First-principles data

PBEsol gives orthorhombic BiF<sub>9</sub>Sc<sub>2</sub> [Cmmm] an incompressibility of 84 GPa.
r2SCAN predicts that zinc-blende CSn has an incompressibility of 136 GPa.
MACE-MPA-0 (machine-learned potential) gives orthorhombic CuGe<sub>3</sub>Te<sub>4</sub> [Cmmm] an incompressibility of 50 GPa.
As measured, NNb (Fm-3m) has a bulk modulus of 319 GPa (on a polycrystal). PET-OMAD-S (machine-learned potential) predicts that cubic NNb [Fm-3m] has an incompressibility of 350 GPa.
AM05 predicts that cubic AgCs<sub>2</sub>I<sub>6</sub>Y [Fm-3m] has an incompressibility of 18 GPa.
LDA predicts that trigonal GeSb<sub>4</sub>Se<sub>4</sub> [P-3m1] has an incompressibility of 50 GPa.
PBE+D3 predicts that orthorhombic C<sub>2</sub>GePb<sub>3</sub> [Imm2] has an incompressibility of 58 GPa.
rigid-ion Morse (force field) predicts that orthorhombic O<sub>4</sub>SiSn [Pmma] has an incompressibility of 97 GPa.
When Ti (hcp, P63/mmc) is measured, the bulk modulus is 108 GPa. PBE gives fcc Ti an incompressibility of 108 GPa.
LDA gives rhombohedral BiPbSbSi [R3m] an incompressibility of 45 GPa.
PBEsol gives HfIn3N4 [Pm-3m] an incompressibility of 182 GPa.
EAM (force field) gives orthorhombic Al<sub>4</sub>TiW [Amm2] an incompressibility of 72 GPa.
Experimentally, Nb (Im-3m) has a bulk modulus of 171 GPa (bcc). LDA predicts that body-centered cubic Nb has an incompressibility of 190 GPa.
GFN1-xTB (tight binding) predicts that Ga2PAs [P-4m2] has an incompressibility of 63 GPa.
PET-OMAD-S (machine-learned potential) predicts that AuZn3 [R-3m] has an incompressibility of 99 GPa.
rigid-ion Morse (force field) gives tetragonal Ca<sub>2</sub>O<sub>6</sub>TiZr [P4/mmm] (in the Sr<sub>2</sub>ZrTiO<sub>6</sub> lattice) an incompressibility of 148 GPa.
In the lab, Si (diamond, Fd-3m) shows a bulk modulus of 97.9 GPa (isothermal). modified Tersoff (force field) gives hexagonal diamond Si an incompressibility of 101 GPa.
LDA predicts that Be2PI [P3m1] (on the lattice of Be2AsI) (remark: doubtful) has an incompressibility of 36 GPa.
PET-OMat-S (machine-learned potential) predicts that CdZn2Se3 [P63mc] has an incompressibility of 50 GPa.
PET-OMat-S (machine-learned potential) gives orthorhombic Si<sub>8</sub>TaZr<sub>3</sub> [C222] an incompressibility of 131 GPa.
PET-OMAD-S (machine-learned potential) gives TaNb2C3 [I4/mmm] an incompressibility of 287 GPa.
PET-OMat-S (machine-learned potential) gives orthorhombic Co<sub>2</sub>RuSi<sub>6</sub> [Immm] an incompressibility of 170 GPa.
As measured, Pd (Fm-3m) has a bulk modulus of 193.06 GPa (cubic, 298 K). r2SCAN gives fcc Pd an incompressibility of 186 GPa.
rigid-ion Morse (force field) gives Ba2TiZrO6 [Fm-3m] an incompressibility of 170 GPa.